Calculated properties

According to HSE06, CsMnI3 [Pm-3m] has a computed E_gap of 2.41 eV.
At the HSE06+D3(BJ) level, C8H6I4 [P-1] (at 1.5 GPa) shows a computed E_gap of 3.17 eV.
At the PBEsol level, Al₅NAs₂P₂ [R3m] shows a computed E_gap of 0.00 eV.
According to r²SCAN50, PbCd₂Se₃ [C2/c] has a computed E_gap of 2.56 eV.
At the PBEsol level, YGa₃ [Pm3̄m] shows a computed E_gap of 0.00 eV.
According to PBEsol+DMFT, Fe₂CrCSn [P4/mmm] has a computed E_gap of 0.00 eV.
At the HSE06 level, NbRh2Co [P4/mmm] shows a computed E_gap of 0.00 eV.
At the WC level, TaPd₆Al [P4/mmm] shows a computed E_gap of 0.00 eV.
At the AM05+U+SOC level, UPS [P4/nmm] shows a computed E_gap of 0.00 eV. Experimentally, UPS (P4/nmm) has a band gap of 0 eV (a metal, no gap).
According to HSE06, HfZr₄N₅ [I4/mmm] (ε_biax = +2.4% in the (001) plane) has a computed E_gap of 0.00 eV.
According to HSE06+D3(BJ), C21H12OS2 [P2/c] has a computed E_gap of 1.64 eV.
According to r2SCAN, Fr₃HBr₂ [P3̄m1] has a computed E_gap of 2.97 eV.
According to GW (G0W0@PBEsol), LaInS2 [R-3m] has a computed E_gap of 2.17 eV.
According to PBEsol+D3(BJ), an atomically thin sheet of Au₃Ga₃Se₄Te₂ has a computed E_gap of 0.00 eV.
At the DD-r²SCANH level, scheelite-type scandium orthovanadate shows a computed E_gap of 4.35 eV. When ScVO4 (I41/amd) is measured, the optical gap is 3.49 eV (77 K, lowest band of the luminescence excitation spectrum).
According to HSE06, MgTl₂HfTe₄ [P4/nbm] has a computed E_gap of 1.66 eV.
At the HSE06 level, Ba₂FePbO₆ [Fm3̄m] (at 9 gigapascals) (remark: not the ground state) shows a computed E_gap of 0.00 eV.
At the r2SCAN level, lithium ruthenate [C2/m] (ordered, space group C2, 50% unlike pairs) shows a computed E_gap of 0.00 eV. Experimentally, Li2RuO3 (monoclinic dimerized honeycomb (valence bond crystal), P21/m) has a band gap of 0.11 eV (single crystal, 300 K, infrared reflectance with Tauc-Lorentz fit).
At the HSE06 level, chalcostibite copper antimony disulphide [Pnma] (-2.4% axial strain in the [010] direction) shows a computed E_gap of 1.75 eV. When CuSbS2 (Pnma) is measured, the optical gap is 1.5 eV (surface oxidised to antimony oxide, optical measurements).
According to HSE06, La₃Ni₂S₆ [I4/mmm] ((001) biaxial strain, ε∥ = +2.4%, ε⊥ = 0) has a computed E_gap of 0.00 eV.
According to PBEsol, BaCaAl4Se4Te4 [C222] (-0.75% uniaxial strain along [010]) has a computed E_gap of 1.96 eV.
According to LAK, Sr₂FeCrSe₆ [Fm3̄m] (at 8 gigapascals) has a computed E_gap of 0.00 eV.
At the HSE06@PBE level, Li₁₄P₂N₆O₃ [P3̄] (ε_biax = -1.2% in the (0001) plane) shows a computed E_gap of 5.25 eV.
According to HSE06+D3(BJ), HfZr₂PtSe₈ [P2/m] has a computed E_gap of 1.04 eV.